Simulation summary

formula	space group	case	method	remark	result	experiment
silicon phosphide	No. 164	Ge_Si defect, 1 in 18	HISS	-	theoretical widest gap in the density of states around EF 1.189 eV; theoretical E_gap (HOMO-LUMO) 1.189 eV	undoped SiP (Cmc21): band gap 1.71 eV
orthorhombic SrNbO3(001) slab	-	8.5 Å film	r²SCAN	-	mean nearest-neighbour distance 2.076 Å; slab thickness between the outermost nuclei 7.643 Å; min. internuclear distance 1.845 Å	-
RaSrCdSb2	Cmc21	-	HISS	-	theoretical bandgap energy 1.1 eV	-
Sc2Pd2Ag	P4/mbm	(100) surface, 11.0 Å film	SOGGA	doubtful	DOS within ~0.2 eV of EF 0.704 states/eV per atom	-
P2 Pd7 Sn1(110) slab	No. 69	5.9 Å film	r2SCAN+D3(BJ)	doubtful: it includes the strain energy of another functional's geometry	surface energy per unit area 1.6 J/m²	-
Mg2HfPt3	P-3m1	(10-10) surface, 3.9 Å film	r²SCAN	-	surface energy per unit area 1.6 J/m²	-
Ge1 Mg1 O4 Zn1	No. 74	-	vdW-DF-C09	-	average electron effective mass 0.26 m_0	-
In1 S6 Sc3	No. 146	As_S defect (site 2 of 2), 1 in 24	LDA	doubtful: it includes the strain energy of another functional's geometry	ΔE_sub 2.9 eV	-
Ga2 Gd1 Pd2 Si1	No. 65	-	r²SCAN	-	DOS within ~0.4 eV of EF 0.278 states/eV per atom; spin polarization near EF -3.16 %; Voigt–Reuss–Hill shear modulus 63.12 GPa; modulus of elasticity (Hill average) 163.0 GPa; highest Γ-point phonon frequency of the simulation cell 333.7 cm⁻¹; maximum atom-resolved spin moment 7.108 μ_B	-
Cd1 Hg1 Mg1 S3	-	film, in (010) orientation,, about 8 Å thick ({100} on the underlying tetragonal axes), with Se for the outermost S	PBEsol	-	theoretical minimum direct band gap 1.255 eV	-
Ba2 Pd1 Se1(11-20) slab	No. 166	9.1 Å film	r²SCAN	-	theoretical bandgap energy 1.0 eV	-
Ge1 In1 Mg2 Sr1	No. 107	-	PET-OMat-S (machine-learned potential)	-	bulk modulus B 38 GPa	-
La4RuIr	Cmmm	(100) surface, 4.7 Å film	PBEsol+DMFT	-	largest local d moment surviving at long times in the paramagnet 0.239 μ_B; maximum equal-time d-shell moment 1.460 μ_B; quasiparticle mass renormalisation 1.090	-
HfNiGe	Pnma	(100) surface, 12.9 Å film	r2SCAN+rVV10	-	theoretical bandgap energy 0.0 eV	-
Ag1 Cu1 F6(11-20) slab	No. 148	7.9 Å film	HSE06	-	theoretical minimum direct band gap 1.321 eV; maximum atom-resolved spin moment 0.066 μ_B	-
Nb4 Sn2 V1(10-11) slab	No. 166	8.0 Å film	r²SCAN	-	net magnetic moment μ 0.1 μ_B/atom	-
BaCuPS4	I-4	(100) surface, 16.9 Å film	r²SCAN	-	IP 5.0 eV	-
CaLaPdCu	F-43m	neutral Cu-on-Pd antisite, 32-atom cell, from the pure elements	HSE06	doubtful: it includes the strain energy of another functional's geometry	formation energy 1.5 eV	-
gallia	No. 194	In_Ga defect (6-fold site), 1 in 16	DD-PBE0	-	theoretical widest gap in the density of states around EF 4.318 eV; theoretical E_gap (HOMO-LUMO) 4.318 eV	undoped Ga2O3 (β, monoclinic): band gap 4.8 eV (approximate)
zinc-blende beryllium sulphide	-	Co_Be defect, 1 in 27	PBEsol	-	net magnetic moment of the simulation cell (spin only) 3 μ_B; maximum atom-resolved spin moment 2.104 μ_B	-
Ag1 Cs1 K1 Sb1	No. 11	Sb_i^{0} defect, 32-atom cell, from the pure elements	r2SCAN+rVV10	-	formation energy 1.2 eV	-
Pb2MoO5	C2/m	H substituting for O (site 3 of 4), 1 in 20	PBEsol	-	theoretical E_gap (HOMO-LUMO) 0.502 eV	-
Mo2 S1 Se1 Te2	-	Bi_Se defect in a sheet, 1 in 6	r²SCAN	doubtful	IP 5.3 eV	-
As4 Ca3 Pd2	No. 12	Ca_Pd^{0} defect, 36-atom cell	PBEsol	-	DOS within ~0.4 eV of EF 0.279 states/eV per atom	-